Computed values

HSE06 gives cubic perovskite SrSiO3 a lattice constant a of 3.649 angstrom, a theoretical density of 5.595 g/cc and a mean NN distance of 1.976 angstrom. As measured, SrSiO3 (hexagonal SrSiO3) has a density of 3.65 g/cm³ (single crystal). r²SCAN gives Hf2CuIn [P4/mmm] a lattice constant a of 3.097 angstrom, a c of 7.890 angstrom, a theoretical density of 11.74 g/cc and a mean NN distance of 2.870 angstrom. GGA-PBEsol gives Sr2IrCd [Cm] (under biaxial strain of +1.5% in the (001) plane) a lattice constant a of 8.066 angstrom, a unit-cell parameter b of 4.650 angstrom, a c of 7.842 angstrom, a theoretical density of 5.768 g/cc, a mean NN distance of 2.973 angstrom and a shortest center-to-vertex distance in the Ir coordination polyhedron of 2.687 angstrom. r²SCAN predicts that NaFeS3 [R-3] (under biaxial strain of -1% in the (0001) plane) has a lattice constant a of 5.898 angstrom, a c of 18.82 angstrom, a theoretical density of 3.075 g/cc, a mean NN distance of 2.331 angstrom, a shortest center-to-vertex distance in the Na coordination polyhedron of 2.851 angstrom and a distance from Na to its farthest first-shell neighbor of 3.356 angstrom. r²SCAN predicts that Ta4Mo [R-3m] (+1.5% [11-20] uniaxial strain) has a lattice constant a of 4.614 angstrom, a c of 14.13 angstrom, a theoretical density of 15.50 g/cc, a mean NN distance of 2.761 angstrom, a shortest center-to-vertex distance in the Ta coordination polyhedron of 2.739 angstrom and a distance from Ta to its farthest first-shell neighbor of 3.261 angstrom. HSE06 gives BAlAs2 [Pmm2] a lattice constant a of 3.661 angstrom, a unit-cell parameter b of 11.36 angstrom, a c of 5.162 angstrom, a theoretical density of 4.355 g/cc, a mean NN distance of 2.191 angstrom and a shortest center-to-vertex distance in the As coordination polyhedron of 2.098 angstrom. r2SCAN+D3(BJ) predicts that Sn3SeS5 [R3] has a lattice constant a of 6.384 angstrom, a c of 18.05 angstrom, a theoretical density of 4.656 g/cc, a mean NN distance of 2.581 angstrom, a shortest center-to-vertex distance in the Sn coordination polyhedron of 2.568 angstrom and a distance from Sn to its farthest first-shell neighbor of 2.683 angstrom. GGA-PBEsol gives calcite-type GaBO3 [R-3c] (-1.6% uniaxial strain along [0001]) a lattice constant a of 4.604 angstrom, a c of 13.95 angstrom, a theoretical density of 5.002 g/cc, a mean NN distance of 1.504 angstrom, a shortest center-to-vertex distance in the O coordination polyhedron of 1.382 angstrom and a distance from O to its farthest first-shell neighbor of 1.382 angstrom. In the lab, unstrained GaBO3 (R-3c) shows a = 4.571, c = 14.192 Å (single crystal, 293 K, single-crystal X-ray diffraction). GGA-PBEsol gives scheelite-type YVO4 a lattice constant a of 5.005 angstrom, a c of 11.13 angstrom, a theoretical density of 4.855 g/cc and a mean NN distance of 1.825 angstrom. When it is measured, a = 5.04, c = 11.24 Å (powder, X-ray diffraction). When YVO4 (I41/amd) is measured, the density is 4.22 g/cm³ (298 K). r²SCAN predicts that LaCr2Si2C [P4/mmm] (+1% uniaxial strain along [001]) has a lattice constant a of 3.995 angstrom, a c of 5.488 angstrom, a theoretical density of 5.899 g/cc, a mean NN distance of 2.273 angstrom, a shortest center-to-vertex distance in the Si coordination polyhedron of 2.451 angstrom and a distance from Si to its farthest first-shell neighbor of 3.161 angstrom. As measured, unstrained LaCr2Si2C (P4/mmm) has a = 4.063, c = 5.43 Å (polycrystal, powder XRD). GGA-PBEsol gives Zr3NbPd8 [C2/m] (remark: doubtful) a lattice constant a of 10.74 angstrom. HSE06 gives ordered Mg0.5Cd0.5Te [R3m] a lattice constant a of 4.608 angstrom, a c of 22.51 angstrom, a theoretical density of 4.717 g/cc, a mean NN distance of 2.808 angstrom, a shortest center-to-vertex distance in the Te coordination polyhedron of 2.797 angstrom and a distance from Te to its farthest first-shell neighbor of 2.842 angstrom. HSE06 predicts that Ga3P2As [C222] has a lattice constant a of 5.536 angstrom, a unit-cell parameter b of 16.61 angstrom, a c of 5.537 angstrom, a theoretical density of 4.516 g/cc, a mean NN distance of 2.385 angstrom and an average distance from Ga to its 4 nearest neighbors of 2.398 angstrom. r²SCAN gives FeB-type HfSi [Pnma] (at 5 GPa) a lattice constant a of 6.792 angstrom, a unit-cell parameter b of 3.735 angstrom, a c of 5.180 angstrom, a theoretical density of 10.44 g/cc, a mean NN distance of 2.552 angstrom and a shortest center-to-vertex distance in the Si coordination polyhedron of 2.428 angstrom. In experiments on HfSi (Pnma), a = 6.889, b = 3.772, c = 5.223 Å (diffraction, on the paper's own axes). In experiments on HfSi (Pnma) at ambient pressure, the density is 10.28 g/cm³ (X-ray). r²SCAN predicts that ordered MgZnSn0.5Ge0.5O4 [C2/m] has a lattice constant a of 10.38 angstrom, a unit-cell parameter b of 5.935 angstrom, a c of 6.058 angstrom, a theoretical density of 5.445 g/cc, a mean NN distance of 1.948 angstrom and a conventional unit cell angle β of 125.4 degrees. r²SCAN gives InGaAlN3 [P3m1] (at 10 GPa) a lattice constant a of 3.204 angstrom, a c of 7.962 angstrom, a theoretical density of 5.947 g/cc, a mean NN distance of 1.911 angstrom, a shortest center-to-vertex distance in the In coordination polyhedron of 2.057 angstrom and a distance from In to its farthest first-shell neighbor of 2.145 angstrom. r2SCAN+D3(BJ) predicts that Rb2ZrCl6 [R-3] has a lattice constant a of 7.133 angstrom, a c of 17.47 angstrom, a theoretical density of 3.073 g/cc, a mean NN distance of 2.706 angstrom, a shortest center-to-vertex distance in the Zr coordination polyhedron of 2.468 angstrom and a distance from Zr to its farthest first-shell neighbor of 2.468 angstrom. In experiments on Rb2ZrCl6 (Fm-3m), the density is 2.94 g/cm³ (298 K). r²SCAN predicts that Ca4PBiO [I4mm] has a lattice constant a of 4.596 angstrom, a c of 16.24 angstrom, a theoretical density of 4.030 g/cc and a mean NN distance of 2.602 angstrom. HSE06 predicts that ordered NaBa0.5Sr0.5As [P-4m2] has a lattice constant a of 5.194 angstrom, a c of 7.345 angstrom, a theoretical density of 3.526 g/cc and a mean NN distance of 3.167 angstrom. GGA-PBEsol predicts that Mn2AlSi [Immm] has a lattice constant a of 3.727 angstrom, a unit-cell parameter b of 3.730 angstrom, a c of 6.823 angstrom, a theoretical density of 5.775 g/cc, a mean NN distance of 2.526 angstrom and an average distance from Al to its 12 nearest neighbors of 2.563 angstrom. r²SCAN predicts that Li3Sb [Fm-3m] has a lattice constant a of 6.532 angstrom, a theoretical density of 3.398 g/cc, a mean NN distance of 2.828 angstrom and an average distance from Sb to its 8 nearest neighbors of 2.828 angstrom. In the lab, it shows a = 6.572 Å (β, BiF3 type) and a density of 3.29 g/cm³ (β). r²SCAN gives tetragonal Fe2B [I4/mcm] (at 8 GPa) a lattice constant a of 5.038 angstrom, a c of 4.190 angstrom, a theoretical density of 7.651 g/cc, a mean NN distance of 2.131 angstrom, a shortest center-to-vertex distance in the Fe coordination polyhedron of 2.149 angstrom and a distance from Fe to its farthest first-shell neighbor of 2.687 angstrom. Experiment gives Fe2B (tetragonal I4/mcm) at ambient pressure a = 5.109, c = 4.249 Å (0 K). Experiment gives Fe2B (tetragonal, I4/mcm) at ambient pressure a density of 7.32 g/cm³. r²SCAN gives LaAuSn [P6_3mc] (under biaxial strain of -1% in the (0001) plane) a lattice constant a of 4.713 angstrom, a c of 8.199 angstrom, a theoretical density of 9.572 g/cc, a mean NN distance of 2.920 angstrom, a shortest center-to-vertex distance in the Sn coordination polyhedron of 2.772 angstrom and a distance from Sn to its farthest first-shell neighbor of 2.772 angstrom. Measurements on unstrained LaAuSn (LiGaGe-type hexagonal, P63mc) find a = 4.738, c = 7.863 Å (single crystal, 296 K, single-crystal XRD). r²SCAN gives Ta2O5 [C2/m] (under biaxial strain of -1% in the (100) plane) a lattice constant a of 8.465 angstrom, a unit-cell parameter b of 6.697 angstrom, a c of 5.547 angstrom, a theoretical density of 6.073 g/cc, a mean NN distance of 1.864 angstrom and a shortest center-to-vertex distance in the Ta coordination polyhedron of 1.840 angstrom. In the lab, unstrained Ta2O5 (orthorhombic) shows a density of 8.27 g/cm³.